Computed values

hybrid DFT (HSE06) predicts that hexagonal ordered W0.5Mo0.5O2 (space group P-6m2, #187) (uniaxial strain ε = -0.5% along [1-100]) has a computed band gap of 1.0 eV. DFT-PBE gives orthorhombic GaAlNSb (space group Pmc2_1, #26) (lattice parameters set to GaAlNAs values) a mean nearest-neighbor separation of 2.076 angstrom and an average nearest-neighbor distance at the 4-coordinate Sb site of 2.563 angstrom. DFT-PBEsol gives rhombohedral ScZnInO4 (space group R3m, #160) an effective mass of electrons of 0.26 mₑ. DFT-PBE gives orthorhombic CoNiAl2 (space group Cmcm, #63) (+2% (001) biaxial strain) a unit-cell edge length a of 5.806 angstrom, a lattice parameter b of 8.342 angstrom, a lattice parameter c of 4.037 angstrom, a mass per unit volume of 5.830 g/cm3, a mean nearest-neighbor separation of 2.484 angstrom and a shortest Al–neighbor distance in the first coordination shell of 2.481 angstrom. DFT-PBE gives Li2Ag2Sn2Sb3As (space group Fmm2) a computed band gap of 0.0 eV. DFT-PBEsol gives orthorhombic Ni2AgCuIn2 (space group Amm2, #38) a computed band gap of 0.0 eV. DFT-PBE gives rhombohedral In2ScAlN4 (space group R3m, #160) an effective mass of electrons of 0.38 mₑ. DFT (LDA) gives fluorite-type CoSi2 (space group Fm-3m, #225) (uniaxial strain ε = +2% along [111]) a mean atomic volume of 12 Å³/atom. When unstrained CoSi2 (Fm-3m) is measured, the volume is 12.87 Å³/atom (diffraction).